Calculated properties

titanium niobium vanadium nitride (Ti2Nb2VN5) (space group R3m) (+1.5% isotropic strain within the (0001) plane) was studied in MACE-MPA-0 (machine-learned potential), where its V/N equals 10.0 Å3/atom.
Within DFT (r2SCAN), LuNbO4 (lutetium orthoniobate) (space group P-4m2) (under 10 GPa) is found to have a V/N of 10.7 Å3/atom.
Within DFT-PBEsol, YRe2SiC (space group Cmcm) (uniaxial strain ∥ [100]: -1.5%) is found to have a V/N of 15.2 Å3/atom.
Within MEAM (force field), the Fe-Co-Ni compound Fe2CoNi (space group P4/mmm) (under 7.5 GPa) (remark: doubtful: it relaxed to a cell whose proportions differ from the given one's by over 8%) is found to have a V/N of 11.2 Å3/atom.
Within DFT-PBE, AuReO4 (space group I41/a) is found to have a V/N of 15.6 Å3/atom.
Within PET-OMat-S (machine-learned potential), lithium barium nitride (Li4BaN2) (space group I41/amd) (+0.5% isotropic strain within the (110) plane) is found to have a V/N of 15.3 Å3/atom.
InTe (indium(II) telluride) (space group P63/mmc) was studied in PBE+D3(BJ), where its V/N equals 35.0 Å3/atom. Measurements on InTe (Fm-3m) find a volume of 29.22 Å³/atom (diffraction).
NaBaTiBiO6 (space group F-43m) (uniaxial strain ∥ [001]: -2%) was studied in DFT-PBE, where its V/N equals 13.5 Å3/atom.
Within PBE+U, ordered Ba0.5Sr0.5Hf0.5Ti0.5O3 (space group Pmmm) (uniaxial strain ∥ [001]: -2%) is found to have a V/N of 13.5 Å3/atom.
Within DFT-PBE, ZnGeN2 (zinc germanium dinitride) (space group R3m) is found to have a V/N of 12.0 Å3/atom. In experiments on ZnGeN2 (Pna21), the volume is 11.40 Å³/atom (diffraction).
the Eu-Ag-Hg compound EuAgHg (space group Pnma) was studied in PBE+U, where its V/N equals 27.1 Å3/atom.
europium mercury tin sulfide (Eu4HgSnS6) (space group P-3m1) was studied in DFT-PBE, where its V/N equals 25.3 Å3/atom.
HCrO2 (space group Pnma) was studied in DFT (LDA), where its V/N equals 7.7 Å3/atom. Measurements on HCrO2 (Pmn21) find a volume of 7.70 Å³/atom (diffraction).
zirconium niobium nitride (ZrNb2N3) (space group P-62m) was studied in DFT-PBE, where its V/N equals 11.1 Å3/atom.
Within DFT-PBE, NbAs2 (niobium diarsenide) (space group C2/m) (initial space group C2/m) is found to have a V/N of 18.4 Å3/atom. In experiments on NbAs2 (C2/m), the volume is 18.01 Å³/atom (295 K, diffraction).
SrMgF4 (strontium magnesium tetrafluoride) (space group P4/mmm) was studied in DFT-PBEsol, where its V/N equals 13.0 Å3/atom. In the lab, SrMgF4 (P21) shows a volume of 13.31 Å³/atom (298 K, diffraction).
LiCrSi2O6 (space group C2/c) (spins alternating (001) planes) was studied in DFT (r2SCAN), where its V/N equals 10.2 Å3/atom. As measured, LiCrSi2O6 (C2/c) has a volume of 10.15 Å³/atom (335 K, diffraction).
cubic perovskite strontium titanium trioxide (+3% isotropic strain within the (001) plane) was studied in DFT-PBE, where its V/N equals 12.7 Å3/atom. In the lab, unstrained SrTiO3 (Pm-3m) shows a volume of 11.91 Å³/atom (diffraction).
Within r2SCAN+rVV10, ordered Ge0.75Sn0.25 (space group P-3m1) is found to have a V/N of 25.6 Å3/atom.
Within DFT-PBE, ZrN (space group P63/mmc) is found to have a V/N of 12.2 Å3/atom. When ZrN (Fm-3m) is measured, the volume is 11.99 Å³/atom (diffraction).
ordered AlTa0.5Nb0.5O4 (space group Cm) was studied in SevenNet-l3i5 (machine-learned potential), where its V/N equals 12.2 Å3/atom.
Within PBEsol+D3, ordered Cd0.25Zn0.75S0.5Se0.5 (space group Cmm2) (+2.4% isotropic strain within the (100) plane) is found to have a V/N of 22.4 Å3/atom.
Within r2SCAN+D3(BJ), NbMo3S6Se2 (space group Pm) is found to have a V/N of 18.8 Å3/atom.
3R-moly disulfide (space group R3m) (uniaxial strain ∥ [11-20]: +1.6%) was studied in PBE+D3(BJ), where its V/N equals 17.3 Å3/atom. When unstrained MoS2 (R3m) is measured, the volume is 17.61 Å³/atom (diffraction).